DFT results

We ran DFT (LDA) on trigonal tellurium (biaxially strained by +2% in the (0001) plane) and found that its cell volume per atom is 31.8 Å^3/atom. In the lab, unstrained Te (P3221) shows a volume of 33.77 Å³/atom (diffraction). We ran DFT (LDA) on Sc5FeN6 (space group P-3m1) and found that its maximum local spin moment is 0.916 μB. When NbCu (space group R-3m) is calculated with SCAN (remark: doubtful: it includes the strain energy of another functional's geometry), the formation enthalpy is 0.27 eV/atom. When V3Ni5B2 (space group P4/mbm) is calculated with DFT-PBE, the formation enthalpy is -0.21 eV/atom. When cobalt diselenide (space group Pa-3, No. 205) (in the CoTe$_2$ lattice) is calculated with DFT-PBE, the density of electronic states g(E) within roughly 0.4 eV on either side of the Fermi level is 0.806 states/eV per atom, the spin polarization P close to the Fermi level is -4.95 % and the maximum local spin moment is 1.140 μB. We ran hybrid DFT (HSE06) on a two-dimensional (2D) nanosheet of bismuth(III) sulfide and found that its ionization potential (IP) is 6.84 eV. We ran DFT-PBEsol on 6R-CaSi2 (space group R-3m) and found that its formation enthalpy is -0.42 eV/atom. As measured, it has a formation enthalpy of -113.4 kJ/mol (6-layer polytype, powder, 298 K, Knudsen effusion mass spectrometry and microbalance). We ran DFT-PBEsol on lanarkite-type dilead molybdate ([100] axis strained uniaxially by +3%) and found that its cell volume per atom is 17.4 Å^3/atom. As measured, unstrained Pb2MoO5 (C2/m) has a volume of 16.98 Å³/atom (diffraction). We ran DFT-PBEsol on CaTiO$_2$F$_2$ (space group R3m, No. 160) and found that its formation enthalpy is -3.32 eV/atom. We ran vdW-DF-cx on ZrHfS$_2$Se$_2$ (space group P-3m1, No. 164) (remark: doubtful: the gap is so narrow that the bands may be crossed or inverted) and found that its calculated minimum direct energy gap is 0.674 eV. We ran PBE+D3 on rock-salt ZnO (space group Fm-3m) and found that its average high-frequency dielectric constant is 5.520. As measured, ZnO (wurtzite, P63mc) has an electronic permittivity of 3.7 (298 K). We ran AM05 on NaCu$_2$ (space group Fd-3m, No. 227) and found that its cell volume per atom is 15.2 Å^3/atom.